MS2 predicts that Fe5Co3PtNi (P4mm) (-1.5% uniaxial strain along [110]) (remark: doubtful: it relaxed to a cell whose proportions differ from the given one's by over 8%) has an atomic volume of 11.6 Å³/atom.
r2SCAN predicts that Ca₂HfS₂Se₂ (I4/mmm, No. 139) has an atomic volume of 25.5 Å³/atom.
PET-OMat-S (machine-learned potential) predicts that FeSi (Pm-3m) has an atomic volume of 10.5 Å³/atom.
HSEsol gives Ag₂AuNi₃Pd₃Sn₆ (R3, No. 146) (under biaxial strain of -1% in the (101̄0) plane) an atomic volume of 17.3 Å³/atom.
rev-vdW-DF2 predicts that CuNCO (Pm) has an atomic volume of 11.3 Å³/atom.
BEEF-vdW gives Ta6WSi (Pm-3) an atomic volume of 17.5 Å³/atom.
PBEsol predicts that CePd₂Zn₃ (P6/mmm, No. 191) has an atomic volume of 17.0 Å³/atom.
PBEsol gives AlB2-type NbB2 (P6/mmm) (+3.6% biaxial strain in the (10-10) plane) an atomic volume of 9.6 Å³/atom.
rVV10 gives Mo₂Se₄Te₂Zr (Cm, No. 8) an atomic volume of 24.4 Å³/atom.
PET-OMAD-S+D3(BJ) (machine-learned potential) gives hexagonal perovskite BaNiO₃ (under biaxial strain of +2% in the (112̄0) plane) an atomic volume of 13.0 Å³/atom. As measured, unstrained BaNiO3 (P63/mmc) has a volume of 13.20 Å³/atom (diffraction).
vdW-DF3-opt2 gives černýite (CdCu₂S₄Sn) an atomic volume of 21.2 Å³/atom.
PBEsol predicts that Au2CuIn (P4/mmm) has an atomic volume of 16.7 Å³/atom.
HSE06 predicts that CaCu₂Sn₂Y (P3̄m1, No. 164) has an atomic volume of 22.8 Å³/atom.
SevenNet-l3i5 (machine-learned potential) gives ordered LaAs₀.₈P₀.₂ (R3̄m, No. 166) an atomic volume of 29.2 Å³/atom.
rev-vdW-DF2 predicts that As₄GeS₇ (P3̄m1, No. 164) has an atomic volume of 20.3 Å³/atom.
r2SCAN+SOC predicts that Cu₃Pt₃Rh₂ (C222, No. 21) has an atomic volume of 13.6 Å³/atom.
SG4 gives ordered Sn₀.₅Si₆.₅Pb (P4̄2m, No. 111) (under biaxial strain of +2.4% in the (001) plane) an atomic volume of 23.1 Å³/atom.
SOGGA gives ordered Sn₀.₂Ge₀.₈Se (Immm, No. 71) an atomic volume of 22.1 Å³/atom.
PET-OMat-S (machine-learned potential) gives MnNb₄ (I4/m, No. 87) an atomic volume of 16.9 Å³/atom.
OFR2 predicts that Ti2ZrC (P63/mmc) has an atomic volume of 15.4 Å³/atom.
PET-OMat-S (machine-learned potential) gives Cd₂S₅TeZn₄ (P3, No. 143) an atomic volume of 23.5 Å³/atom.
PET-OMat-S (machine-learned potential) gives Al₉Cu₄Ni₂ (P3̄m1, No. 164) an atomic volume of 14.5 Å³/atom.
r2SCAN predicts that B₂FeMo₂ (P4/mbm, No. 127) has an atomic volume of 10.5 Å³/atom. As measured, it has a volume of 10.60 Å³/atom (diffraction).
r2SCAN predicts that Mn2IrCo2PdGa2 (P-4m2) (+1.2% biaxial strain in the (001) plane) has an atomic volume of 13.2 Å³/atom.
PBEsol predicts that antifluorite GeMg₂ has an atomic volume of 21.4 Å³/atom.
PBEsol predicts that Ca2CoPdZn (Imm2) has an atomic volume of 19.4 Å³/atom.
HSE06+D3 predicts that I₆SnSr₂ (R3̄m, No. 166) (at p = 2 GPa) has an atomic volume of 40.0 Å³/atom.
PBEsol gives Co₄Ge (C2/c, No. 15) an atomic volume of 10.9 Å³/atom.
r2SCAN predicts that langasite-type Ga₅La₃O₁₄Sn (under biaxial strain of -3% in the (0001) plane) has an atomic volume of 12.9 Å³/atom. As measured, unstrained Ga5La3O14Sn (P321) has a volume of 13.19 Å³/atom (diffraction).
BEEF-vdW predicts that GeScY (I4/mmm, No. 139) has an atomic volume of 23.3 Å³/atom.
PBEsol gives Ir₅Pd (Pm, No. 6) (at p = 4 GPa) an atomic volume of 14.0 Å³/atom.
PBEsol gives BaBr₆LaNa (P3, No. 143) (under biaxial strain of -1% in the (0001) plane) an atomic volume of 29.4 Å³/atom.